Computed values

Calculations on Sb substituting for Si (site 2 of 2) in 4H-SiC [P63mc] (1 in 16) with rev-vdW-DF2 yield a theoretical widest gap in the density of states around EF of 2.056 eV and a theoretical energy gap between occupied and unoccupied states of 0.000 eV. In the lab, undoped SiC (4H, P63mc) shows a band gap of 3.2 eV (scanning tunnelling spectroscopy). Calculations on a neutral O interstitial in alpha′-Ag3In [Pm-3m] (32-atom cell, Ag-rich) with PBE (remark: doubtful) yield a defect formation energy of -0.53 eV. Calculations on a tetragonal CaLi₂(100) slab [I4/mmm] (9.5 Å slab) with PBEsol yield a surface energy γ of 0.55 J m-2. Calculations on a Pb dopant on a Ti site (Pb(Ti)) in trigonal CN₂Nb₂Ti [P3̄m1] (on 1 of 4 sublattice sites) with MS2 yield a DOS within ~0.4 eV of EF of 0.393 states/eV per atom. Calculations on a rhombohedral calcium subnitride(112̄0) slab [R3̄m] (7.2 Å slab) with PBE yield a surface energy γ of 0.77 J m-2. Calculations on LaZn2AlAs [P4/nmm] with PBE yield a DOS within ~0.4 eV of EF of 0.333 states/eV per atom. Calculations on a neutral vanadium vacancy (Vac(V)) in hexagonal Br₃CsV [P6₃/mmc] (simulation box of 30 atoms) with r2SCAN (remark: not the ground state) yield a mean radial displacement of the defect's first coordination shell (positive outward) of 0.272 Å and a largest host-atom relaxation distance of 0.379 Å. Calculations on a Se dopant on an As site (Se(As)) (site 2 of 3) in monoclinic ordered AlP₀.₅As₀.₅ [Pm] (on 1 of 6 sublattice sites) with PBE yield an a-axis length of 6.877 Å, a lattice parameter b of 3.970 Å, a c-axis lattice parameter of 9.703 Å, an average bond length at the dopant site (4 nearest neighbors) of 2.555 Å and an atomic volume change ΔΩ/Ω0 of -0.357 %. Calculations on a sheet of SnGeSSe [Pm] (2 layers) with rVV10 (remark: doubtful) yield an ionization potential (IP) of 4.38 eV. Calculations on orthorhombic CoNi₃RuSi₁₀ [Imm2] with SCAN yield a theoretical VBM–CBM gap of 0.00 eV. Calculations on stishovite (silicon dioxide) [P4₂/mnm] with HSE06@PBE yield a theoretical VBM–CBM gap of 7.24 eV. Experiment gives SiO2 (P42/mnm) an optical gap of 8.75 eV (single crystal, 290 K, optical absorption threshold). Calculations on an orthorhombic CHf₂Si(100) slab [Pmn2₁] (8.0 Å slab) with r2SCAN yield a DOS within ~0.2 eV of EF of 0.495 states/eV per atom. Calculations on a neutral Ni vacancy (V(Ni)) in δ-Al₃Ni₂ [P3̄m1] (supercell of 30 atoms, under nickel-rich conditions) with PBE yield a defect formation energy of 2.01 eV. Calculations on a nanosheet of α-tin(II) sulfide (1-layer) with rVV10 yield an avg. NN distance rNN of 2.617 Å, a vertical height h between the lowest and highest atoms of 2.917 Å, an a-axis length of 4.106 Å and a lattice parameter b of 4.302 Å. Calculations on an orthorhombic Ge₂MgSc(010) slab [Amm2] (6.1 Å slab) with PBEsol yield an electron work function of 4.07 eV. Calculations on LuThAl6 [P-6m2] with PBEsol yield a cell volume per atom of 19.7 Å^3/atom.